Computed values

At the revPBE level, TiN (titanium nitride) ((001) in-plane biaxial strain of +3%, no out-of-plane cell relaxation) shows a DOS near E$_F$ (about ±0.2 eV) of 0.465 states/eV per atom and a Fermi-surface average of v$_F$ of 6.531 10⁵ m/s. At the DFT (PBE) level, NiAuAgPb in R-3m (at 5 GPa) shows a DOS near E$_F$ (about ±0.2 eV) of 0.438 states/eV per atom. At the DFT (PBE) level, TiPt$_3$Si$_3$Ge in No. 6 (-2% axial strain in the [010] direction) shows a DOS near E$_F$ (about ±0.2 eV) of 0.557 states/eV per atom. At the LAK level, Pd (palladium) shows a DOS near E$_F$ (about ±0.2 eV) of 2.186 states/eV per atom and a Fermi-surface average of v$_F$ of 2.629 10⁵ m/s. At the DFT-LDA level, Ru$_2$CoNiAl$_4$ in No. 65 (-1% biaxial strain parallel to (001)) shows a DOS near E$_F$ (about ±0.2 eV) of 0.478 states/eV per atom. According to DFT (PBEsol), VSi in No. 65 has a DOS near E$_F$ (about ±0.2 eV) of 0.712 states/eV per atom. At the DFT (PBE) level, Nb$_2$CN in No. 123 (+4.5% axial strain in the [100] direction) shows a DOS near E$_F$ (about ±0.2 eV) of 0.467 states/eV per atom, a Fermi-surface average of v$_F$ of 7.516 10⁵ m/s, an energy relative to the unstrained structure of 26.10 meV atom⁻¹ and an axial stress under uniaxial loading (tensile positive) of 15.42 GPa. At the WC level, BaNiSTe in No. 25 shows a DOS near E$_F$ (about ±0.2 eV) of 0.631 states/eV per atom. Experiment gives Fe0.5Ni0.5 (alloy, Fm-3m) an ordered moment of 2.6 μB (for Fe, neutron diffraction and magnetometry). According to DFT-LDA, NiFe in Pm-3m has a DOS near E$_F$ (about ±0.2 eV) of 1.695 states/eV per atom, a Fermi-surface average of v$_F$ of 2.263 10⁵ m/s, a spin polarization ratio near the Fermi energy of -82.58 % and a maximum spin magnetic moment on a single atom of 2.665 μB. Experiment gives unstrained FeB (Pnma) an ordered moment of 1.1 μB (for Fe, 4 K, magnetisation). At the revPBE level, beta-iron monoboride in No. 62 (+2% biaxial strain parallel to (001)) shows a DOS near E$_F$ (about ±0.2 eV) of 0.796 states/eV per atom, a spin polarization ratio near the Fermi energy of -58.17 % and a maximum spin magnetic moment on a single atom of 1.305 μB. At the DFT (PBE) level, Ta$_2$VC$_3$ in No. 164 (-1.6% axial strain in the [0001] direction) shows a DOS near E$_F$ (about ±0.2 eV) of 0.410 states/eV per atom, an energy relative to the unstrained structure of 3.728 meV atom⁻¹ and an axial stress under uniaxial loading (tensile positive) of -7.000 GPa. At the r2SCAN+rVV10 level, TaMoTe4 in P-6m2 (+2.4% biaxial strain in the (0001) plane, other dimensions held) shows a DOS near E$_F$ (about ±0.2 eV) of 0.493 states/eV per atom. According to DFT (PBE), Nb$_4$TiN$_5$ in No. 139 (-0.5% biaxial strain parallel to (100)) (remark: doubtful) has a DOS near E$_F$ (about ±0.2 eV) of 0.453 states/eV per atom. At the DFT (PBE) level, HfZn$_2$ in No. 227 (lattice fixed to that of HfCo$_2$) shows a DOS near E$_F$ (about ±0.2 eV) of 1.004 states/eV per atom. At the DFT (PBE) level, Pt$_2$Ge in No. 194 shows a DOS near E$_F$ (about ±0.2 eV) of 0.534 states/eV per atom. According to DFT-LDA, Co$_6$ZnGeC$_2$ in No. 123 ((001) in-plane biaxial strain of +1.6%, no out-of-plane cell relaxation) has a DOS near E$_F$ (about ±0.2 eV) of 0.601 states/eV per atom, an energy relative to the unstrained structure of 9.766 meV atom⁻¹ and a ⟨σ$_∥$⟩ (tension positive) of 9.598 GPa. Measurements on CoPd (alloy, Fm-3m) find an ordered moment of 2 μB (for Co, neutron diffuse scattering). At the DFT (PBEsol) level, CoPd in No. 221 shows a DOS near E$_F$ (about ±0.2 eV) of 1.608 states/eV per atom, a Fermi-surface average of v$_F$ of 2.380 10⁵ m/s, a spin polarization ratio near the Fermi energy of -86.96 % and a maximum spin magnetic moment on a single atom of 1.943 μB. At the PW91 level, Bi2MnFeO6 in P4/mmm (at 4 GPa) shows a DOS near E$_F$ (about ±0.2 eV) of 0.372 states/eV per atom, a spin polarization ratio near the Fermi energy of -43.01 % and a maximum spin magnetic moment on a single atom of 3.249 μB. According to DFT-LDA, TaSi$_4$C$_4$Sn in No. 160 has a DOS near E$_F$ (about ±0.2 eV) of 0.345 states/eV per atom. According to DFT-LDA, ScVC2 in R-3m (+1.5% biaxial strain in the (0001) plane, other dimensions held) has a DOS near E$_F$ (about ±0.2 eV) of 0.220 states/eV per atom, a Fermi-surface average of v$_F$ of 3.928 10⁵ m/s, an energy relative to the unstrained structure of 7.931 meV atom⁻¹ and a ⟨σ$_∥$⟩ (tension positive) of 8.416 GPa. At the DFT (PBE) level, FeCoNi2 in Pmma shows a DOS near E$_F$ (about ±0.2 eV) of 0.695 states/eV per atom, a spin polarization ratio near the Fermi energy of -51.63 % and a maximum spin magnetic moment on a single atom of 2.725 μB. According to r2SCAN meta-GGA, ZrNb$_2$MoN$_4$ in No. 8 (+3% biaxial strain parallel to (100)) has a DOS near E$_F$ (about ±0.2 eV) of 0.259 states/eV per atom, an energy relative to the unstrained structure of 29.14 meV atom⁻¹ and a ⟨σ$_∥$⟩ (tension positive) of 13.77 GPa. At the DFT (PBE) level, YCo$_3$B$_2$ in No. 191 shows a DOS near E$_F$ (about ±0.2 eV) of 0.556 states/eV per atom. According to PBE+D3(BJ), SbGa$_3$PAs$_3$ in No. 6 has a DOS near E$_F$ (about ±0.2 eV) of 0.158 states/eV per atom. According to DFT-LDA, a 2D sheet of VNI has a DOS near E$_F$ (about ±0.2 eV) of 0.775 states/eV per atom. At the WC level, AgAl in No. 187 (+1.6% biaxial strain parallel to (0001)) shows a DOS near E$_F$ (about ±0.2 eV) of 0.250 states/eV per atom and a Fermi-surface average of v$_F$ of 9.500 10⁵ m/s. At the DFT (PBE) level, CrWN2 in P63/mmc (remark: doubtful) shows a DOS near E$_F$ (about ±0.2 eV) of 0.614 states/eV per atom. Measurements on MnCo2Ga (Fm-3m) find an ordered moment of 3 μB (L21, for Mn). According to PW91, Heusler MnCo$_2$Ga has a DOS near E$_F$ (about ±0.2 eV) of 0.566 states/eV per atom, a Fermi-surface average of v$_F$ of 1.977 10⁵ m/s, a spin polarization ratio near the Fermi energy of 69.16 % and a maximum spin magnetic moment on a single atom of 2.815 μB. According to r2SCAN+rVV10, TaWO$_4$ in No. 65 has a DOS near E$_F$ (about ±0.2 eV) of 0.406 states/eV per atom. According to DFT (PBEsol), LiNiOS in No. 160 (under 8 GPa pressure) has a DOS near E$_F$ (about ±0.2 eV) of 0.522 states/eV per atom and a Fermi-surface average of v$_F$ of 2.953 10⁵ m/s. At the DFT (PBEsol) level, Au3CuIn2 in P-6m2 (at 12 GPa) shows a DOS near E$_F$ (about ±0.2 eV) of 0.185 states/eV per atom. At the DFT (PBE) level, a 2D sheet of ReTeSe shows a DOS near E$_F$ (about ±0.2 eV) of 0.631 states/eV per atom and a mean 2D Young's modulus of 94.02 N/m.